Calculated properties

* W3S4Se2 (Cm, monoclinic): HSE06+D3(BJ) computed E_gap 1.36 eV
* Sn3SiGe2N8 (Pm, monoclinic): mBJ computed E_gap 1.97 eV
* 4H-germanium (0001), 20.0 Å film, hydrogen-capped: r2SCAN meta-GGA computed E_gap 0.28 eV
* In4Ga2TeSe5 (Cm, monoclinic), free-standing 2D crystal, 1 layer: r²SCAN+D3(BJ) computed E_gap 1.52 eV
* AuGaAl (110) (F-43m, cubic), 4.3 Å film: DFT (PBE) computed E_gap 0.00 eV
* MgZnO2 (P3m1, trigonal): r2SCAN meta-GGA computed E_gap 2.29 eV; vs expt.: MgZnO2 (alloy, P63mc): band gap 4.5 eV (film)
* BaCa2As2 (100) (Cmc21, orthorhombic), 9.3 Å film: DFT (PBEsol) computed E_gap 0.45 eV
* In4Se3S (Pm, monoclinic): PBE+D3(BJ) computed E_gap 0.42 eV
* Cs4Br3Cl (Im-3m): HSE06@PBE computed E_gap 5.88 eV
* Sb4Se3Te3 (C2/m), sheet, 2 layers: HSE06@PBE computed E_gap 0.55 eV; vs expt.: bulk Sb2Se1.5Te1.5 (alloy): optical gap 0.09 eV (optical properties)
* Pb2SnS2Se (010) (Cm, monoclinic), 6.4 Å film: PBE0@PBE computed E_gap 1.75 eV
* NaBaBi (P-62m, hexagonal): HSE06@PBE computed E_gap 0.97 eV
* Sb4S3Se3 (Pmc21, orthorhombic), free-standing 2D crystal, 1 layer: PBE0@PBE computed E_gap 2.27 eV; vs expt.: Sb4S3Se3 (alloy, Pnma): band gap 1.33 eV (nanostructure, optical absorption)
* CuPt-type InAlP2 (11-20), 6.1 Å film: HSE06@PBE computed E_gap 1.30 eV; vs expt.: Al0.5In0.5P (alloy, F-43m): smallest direct gap 2.69 eV (film, 5 K)
* TlAlPAs (010) (Pm, monoclinic), 14.6 Å film: DFT-LDA computed E_gap 0.64 eV
* Sn2AsBr (Pmn21, orthorhombic): HSE06 hybrid DFT computed E_gap 0.69 eV
* SnSiO4 (100) (Pmn21, orthorhombic), 4.5 Å film: HSE06+D3(BJ) (remark: doubtful: the cell's symmetry or starting geometry may have kept it from a lower structure) computed E_gap 0.77 eV
* zinc-blende SiGe (F-43m), (110) surface, 3.9 Å film, hydrogen-capped: DFT (PBEsol) computed E_gap 2.08 eV; vs expt.: Si0.5Ge0.5 (alloy, amorphous): optical gap 1.45 eV (film, hydrogenated a-Si,Ge:H, about 50 at.% Ge, glow discharge, Tauc plot)
* PbFCl-type calcium hydride bromide: PBEsol+D3(BJ) computed E_gap 3.80 eV
* rocksalt rubidium fluoride: DFT (PBE) computed E_gap 5.77 eV; vs expt.: band gap 10.4 eV
* GaAlTeO6 (P-421m): HSE06@PBE computed E_gap 3.00 eV
* FeCo4 (110) (I4/mmm, tetragonal), 3.5 Å film: DFT (PBEsol) computed E_gap 0.00 eV
* Sr2MgB2O6 (100) (C2/m, monoclinic), 8.0 Å film: HSE06@PBE computed E_gap 4.77 eV; vs expt.: bulk Sr2MgB2O6 (C2/m): optical gap 7.21 eV (single crystal, UV cut-off edge in transmission)
* GaAlAs2 (Pmn21, orthorhombic): GW (G₀W₀@PBE) computed E_gap 1.83 eV
* SnSi2S6 (C2, monoclinic): HSE06@PBE computed E_gap 2.49 eV
* orthorhombic SZO (Pnma, orthorhombic): HSE06 hybrid DFT computed E_gap 5.16 eV
* Y2AlSnGe2 (C2/m), (100) surface, 10.4 Å film: DFT (PBE) computed E_gap 0.00 eV
* HgSe (mercuric selenide) (P3221, trigonal), (10-10) surface plane, 12.4 Å film: HSE06@PBE computed E_gap 2.11 eV; vs expt.: bulk HgSe (F-43m): band gap 0.0 eV (zero-gap material)
* TiNbLi2 (P4/mmm): DFT (PBEsol) computed E_gap 0.00 eV
* CdTeMoO6 (P-421m, tetragonal), free-standing 2D crystal, 1 layer: TPSS computed E_gap 3.36 eV; vs expt.: bulk CdTeMoO6 (tetragonal, P-421m): band gap 3.59 eV
* Cr3Si-type V3As: HSE06 hybrid DFT computed E_gap 0.00 eV; vs expt.: band gap 0 eV (A15, a metal, no gap)
* β-LiPb (110), 12.6 Å film: DFT (PBEsol) computed E_gap 0.00 eV